Simulation summary

r²SCAN run on MoIr (P-6m2) finished: cell volume per atom = 14.8 Å3/atom; vs experiment: MoIr (Pmma): volume = 14.64 Å³/atom (diffraction)
HSEsol run on NaCl-type gallium nitride finished: calculated E_gap = 1.76 eV; vs experiment: GaN (P63mc): band gap = 3.36 eV (bulk)
LAK run on trigonal LiInSeTe (P3m1) finished: calculated E_gap = 0.80 eV
GGA-PBEsol run on GaAlB2N4 (Cm), -2% biaxial strain in the (100) plane finished: harmonic average of the effective mass of holes over crystal directions = 0.750 m₀, E_strain = 13.00 meV atom⁻¹, average in-plane stress (tensile positive) = -12.74 GPa
EAM (force field) run on cubic FeCo3 (Pm-3m) finished: incompressibility = 161 GPa
GGA-PBE run on PbVO2S (P4/mmm) finished: unit cell dimension a = 3.908 angstrom, unit cell dimension c = 4.922 angstrom, density = 7.117 g/cm3, average nearest-neighbor distance = 2.217 angstrom, d_min(Pb–first shell) = 2.763 angstrom, longest Pb bond length in the first coordination shell = 2.763 angstrom
GGA-PBE run on Pb2SnTi3O9 (P-3m1) finished: harmonic average of the effective mass of holes over crystal directions = 0.423 m₀
WC run on rhombohedral HgSnCO (R3m), +1.8% shear strain between [1-100] and [0001] finished: calculated E_gap = 0.00 eV
GGA-PBEsol run on trigonal ordered Si0.5Ge0.5 (P3m1), at 2 GPa finished: calculated E_g^dir = 0.508 eV
GGA-PBE run on orthorhombic Fe3Pt2Ni3 (Pmmm) finished: average DOS within approximately ±0.2 eV of the Fermi level = 0.696 states/eV per atom, spin polarization ratio near the Fermi energy = -49.45 %, largest local spin magnetic moment μ_spin = 2.938 μB
GGA-PBEsol run on monoclinic In4Ga2P3As3 (Cm), +2% uniaxial strain along [001], other dimensions held finished: E_strain = 2.840 meV atom⁻¹, uniaxial stress (+ tensile, − compressive) = 1.883 GPa
WC run on Ti4Sn2CN (P-3m1) finished: average DOS within approximately ±0.2 eV of the Fermi level = 0.604 states/eV per atom
rev-vdW-DF2 run on SnV2CGe2 (P3m1) finished: density = 6.116 g/cm3, average nearest-neighbor distance = 2.260 angstrom, unit cell dimension a = 3.031 angstrom, unit cell dimension c = 12.90 angstrom, average V-site bond length (first coordination sphere) = 2.292 angstrom
PBE+U run on orthorhombic Sr2BiNiO5 (Ima2) finished: net magnetic moment μ = 0.00 μ_B/atom
GGA-PBE run on Ga4PAs3 (P3m1), at 4.5 GPa finished: unit cell dimension a = 3.927 angstrom, unit cell dimension c = 12.95 angstrom, density = 5.133 g/cm3, average nearest-neighbor distance = 2.399 angstrom, d_min(Ga–first shell) = 2.353 angstrom, longest Ga bond length in the first coordination shell = 2.446 angstrom
GGA-PBEsol run on InGaPAs (P-4m2), +0.75% biaxial strain in the (001) plane finished: conduction-band effective mass = 0.03 m₀
GGA-PBEsol run on cubic Pb2TiSiO6 (Fm-3m) finished: harmonic average of the effective mass of holes over crystal directions = 0.431 m₀, Voigt–Reuss–Hill shear modulus = 110.4 GPa, E_Hill = 281.0 GPa, isotropic Poisson ratio (VRH) = 0.273, longitudinal acoustic velocity (polycrystalline average) = 6.330 km/s
GGA-PBE run on tetragonal NdSH (P4/nmm) finished: net magnetic moment μ = 1.00 μ_B/atom
rVV10 run on Sn2Re2SeTe7 (P3m1) finished: cell volume per atom = 29.0 Å3/atom
GGA-PBEsol run on hexagonal Ag4CuAl5 (P-6m2) finished: average DOS within approximately ±0.2 eV of the Fermi level = 0.258 states/eV per atom
PBE+D3(BJ) run on SiO2 (P6222) finished: cell volume per atom = 13.7 Å3/atom; vs experiment: volume = 13.23 Å³/atom (diffraction)
GGA-PBEsol run on orthorhombic PdNi5Sn2 (Pmm2), +6.75% shear strain between [100] and [010] finished: average DOS within approximately ±0.2 eV of the Fermi level = 0.663 states/eV per atom
GGA-PBE run on orthorhombic SrPbZr2O6 (Pmm2), +1.6% biaxial strain in the (010) plane finished: longest O bond length in the first coordination shell = 2.127 angstrom, strain along the (010) plane normal = -1.034 %
GGA-PBEsol run on TlAsO4 (I-4) finished: calculated E_gap = 1.67 eV